Simulation summary

WC run on KSrCO3F (#187), (0001) in-plane biaxial strain of -1% finished: volume = 15.6 Å³/atom [experiment: unstrained KSrCO3F (P-6m2): volume 16.07 Å³/atom (293 K, diffraction)]
HSE run on Sn4Hg2S3Te3 (#6), 2 GPa finished: volume = 28.5 Å³/atom
PET-OMat-S (machine-learned potential) run on Ta3Pt5 (#65) finished: volume = 16.2 Å³/atom
GGA-PBEsol run on MgAg6Al (#123) finished: volume = 16.6 Å³/atom
MACE-MPA-0 (machine-learned potential) run on PuCo2 (#227) finished: volume = 14.9 Å³/atom [experiment: volume 14.55 Å³/atom (diffraction)]
SevenNet-l3i5+D3(BJ) (machine-learned potential) run on AgNCO (#11), 4.5 GPa finished: volume = 12.6 Å³/atom [experiment: AgNCO (P21/m) at ambient pressure: volume 14.89 Å³/atom (diffraction)]
PET-OMat-S (machine-learned potential) run on Co2NiAl (#225), uniaxially strained by +0.8% along [111] finished: volume = 11.3 Å³/atom
r²SCAN run on CuSc4MnSe8 (R3m) finished: volume = 23.9 Å³/atom
PET-OMat-S (machine-learned potential) run on CuFeBi (#129), uniaxially strained by +0.8% along [001] finished: volume = 17.9 Å³/atom
r²SCAN+rVV10 run on Fe5WSi4 (#123) finished: volume = 10.6 Å³/atom
r²SCAN run on In2Ga3As3Sb2 (R3m), +0.75% uniaxial strain along [0001] finished: volume = 27.7 Å³/atom
r²SCAN run on Co3CuAl2 (#156), 6 GPa (remark: doubtful) finished: volume = 11.7 Å³/atom
r²SCAN run on Pd3Zn2In (P4/mmm), -3.6% uniaxial strain along [100] finished: volume = 15.1 Å³/atom
r²SCAN run on SrLaAg2Si2 (#51) finished: volume = 24.4 Å³/atom
r²SCAN run on CaMnAl6 (#123) (remark: doubtful) finished: volume = 19.3 Å³/atom
N12 run on Sn5STe4 (#44), (100) in-plane biaxial strain of +1.5% finished: volume = 31.6 Å³/atom
SevenNet-0 (machine-learned potential) run on Sr6CSCl6 (P4/mmm) finished: volume = 29.6 Å³/atom
GGA-PBEsol run on ScAl2N3 (#38) finished: volume = 11.0 Å³/atom
WC run on Pt5Au (#65) finished: volume = 15.5 Å³/atom
MACE-MPA-0+D3(BJ) (machine-learned potential) run on In2Sc3GaN6 (#6) finished: volume = 11.4 Å³/atom
r²SCAN run on GaAl3N2As2 (#8), (010) in-plane biaxial strain of -1.5% finished: volume = 15.4 Å³/atom
r²SCAN run on A15 Zr3Au, (111) in-plane biaxial strain of +1.5% finished: volume = 21.2 Å³/atom [experiment: unstrained Zr3Au (Pm-3n): volume 20.64 Å³/atom (diffraction)]
r²SCAN run on CaMoS4 (#88) finished: volume = 24.2 Å³/atom
r²SCAN run on SrSn2Sb2 (#166) finished: volume = 32.8 Å³/atom